crystal; symmetry; system; method; remark; result; experiment
ordered Mg0.6Hg0.4Se; I-4m2, no. 119; Se-site Sb (Sb_Se) (next to 4 Hg), 1 in 25; MACE-MPA-0 (machine-learned potential); -; substitution energy 0.96 eV; -
Zn5S2Se3; Cm; -; DFT (r2SCAN); -; "length of lattice vector a 6.800 Å; b-axis lattice constant 19.64 Å; unit-cell parameter c 3.927 Å"; -
In2Al2P3As; P3m1, no. 156; Al-site Si (Si_Al) (next to 1 As and 3 P), 1 in 8; DFT (PBEsol); doubtful: the moment doesn't fit the electron count, so bands are partly filled on this k-mesh; "net spin magnetisation per cell 0.556 μ_B; max. atomic spin moment ms 0.095 μ_B"; -
LiScPdGe; F-43m, no. 216; -; DFT (PBEsol); -; calculated Eg^dir 1.139 eV; -
MgCN2; R-3m; Cd substituting for Mg, 1 in 8; DFT (r2SCAN); -; substitution energy 3.14 eV; -
Li4ZnCdGe2S8; Amm2, no. 38; -; hybrid DFT (HSE06); -; calculated energy band gap 3.39 eV; -
GaAlP2; C2; neutral P-on-Ga antisite (site 1 of 4), 32-atom cell; mBEEF; doubtful; "net spin magnetisation per cell 0.222 μ_B; max. atomic spin moment ms 0.028 μ_B"; -
TiGa; P-1, no. 2; -; DFT (r2SCAN); -; "length of lattice vector a 3.680 Å; b-axis lattice constant 3.680 Å; unit-cell parameter c 9.980 Å"; -
Co2Ni; I4/mmm, no. 139; (100)-oriented surface, 4.9 Å film; PET-OMat-S (machine-learned potential); -; surface energy per unit area 2.46 J/m2; -
ScO; P63/mmc; Cl substituting for O, 1 in 18; DFT (r2SCAN); -; substitution energy 5.47 eV; -
mitrofanovite Pt3Te4; -; -; vdW-DF2; -; density of states N(E) averaged over approximately EF ± 0.4 eV 0.434 states/eV per atom; -
Ag2Cu7; R-3; (11-20) surface, 4.6 Å film; hybrid DFT (HSE06); doubtful: the k-mesh, or the interpolation on it, may be too coarse; vacuum work function 4.31 eV; -
Sc2ZnAl3; Pmm2; -; DFT (PBEsol); -; "density of states N(E) averaged over approximately EF ± 0.4 eV 0.497 states/eV per atom; G_Hill 71.83 GPa; Hill-averaged Young's modulus 169.8 GPa; νH 0.182"; -
Ag2HgI4; I-4; neutral I vacancy, 35-atom cell; hybrid DFT (HSE06); -; "calculated widest gap in the density of states around EF 1.148 eV; net spin magnetisation per cell 1 μ_B; max. atomic spin moment ms 0.234 μ_B"; Ag2HgI4 (I-4): band gap 2.45 eV (nanostructure, diffuse reflectance)
In5Ga3Se5S3; Cm, no. 8; In-site Cd (Cd_In) (site 3 of 5), 10% Cd; HSEsol; doubtful; "calculated widest gap in the density of states around EF 0.811 eV; net spin magnetisation per cell 0.500 μ_B; max. atomic spin moment ms 0.075 μ_B"; -
Ag2SiTe3; Cmc21, no. 36; -; SevenNet-0 (machine-learned potential); -; volume per atom 31.3 A^3/atom; -
Sc2GeSe4; I41/amd, no. 141; Ge-site Bi (Bi_Ge), 1 in 4; rSCAN; doubtful: it includes the strain energy of another functional's geometry; substitution energy 0.61 eV; -
YNi4GaAl2; R-3m, no. 166; -; optPBE-vdW; -; density of states N(E) averaged over approximately EF ± 0.2 eV 0.431 states/eV per atom; -
ordered Zr0.5Ti0.5S2; P2/m, no. 10; free-standing 2D crystal, 2 layers; DFT (LDA); -; CBM depth below vacuum 6.02 eV; -
Ca3Cu2Al7; C2/m, no. 12; -; DFT (r2SCAN); -; volume per atom 19.0 A^3/atom; -
TiVRuSn; F-43m, no. 216; (110)-oriented surface, 8.9 Å film; DFT (LDA); doubtful: it includes the strain energy of another functional's geometry; surface energy per unit area 2.07 J/m2; -
SrAuP; I41md; (100) surface, 6.4 Å film; rev-vdW-DF2; doubtful; vacuum work function 3.62 eV; -
SnGeSb4Te8; -; Te-site Bi (Bi_Te) (site 1 of 4) in a sheet, 1 in 16; DFT (r2SCAN); -; "length of lattice vector a 4.307 Å; b-axis lattice constant 7.494 Å; z_max − z_min of the atomic positions 10.92 Å; mean distance between the dopant and its 6 nearest neighbours 3.107 Å; ΔA_atom/A_atom 0.283 %"; -
V4Nb2MoWTe16; Amm2; -; PBEsol+DMFT; -; calculated energy band gap 0.00 eV; -
Fe5PtPd3Ni; P4mm, no. 99; -; HSE03; -; magnetic moment per atom 1.84 μB per atom; -
MgYZn; P-62m, no. 189; (10-10)-oriented surface, 19.3 Å film; DFT (r2SCAN); -; vacuum work function 3.12 eV; -
CsBi2Br7; P-1, no. 2; neutral Br vacancy defect (v_Br) (site 4 of 7), 40-atom cell, from the pure elements; DFT (r2SCAN); -; formation energy 2.56 eV; -
AgCu3Ni2Sn2; R-3m, no. 166; (11-20)-oriented surface, 4.3 Å film; DFT (PBEsol); -; vacuum work function 4.50 eV; -
CsNa2CuO2; I4/mmm, no. 139; neutral Cs vacancy defect (v_Cs), 30-atom cell; r2SCAN+D4; -; "net spin magnetisation per cell 1 μ_B; max. atomic spin moment ms 0.102 μ_B"; -
orthorhombic Pt3Si; -; (100)-oriented surface, 8.3 Å film; DFT (r2SCAN); -; vacuum work function 5.01 eV; -
Pt3B2; R-3c, no. 167; -; DFT (PBEsol); -; calculated energy band gap 0.00 eV; -
NbNi5; F-43m, no. 216; Nb-site W (W_Nb), 1 in 4; DFT (PBEsol); -; density of states N(E) averaged over approximately EF ± 0.4 eV 0.889 states/eV per atom; -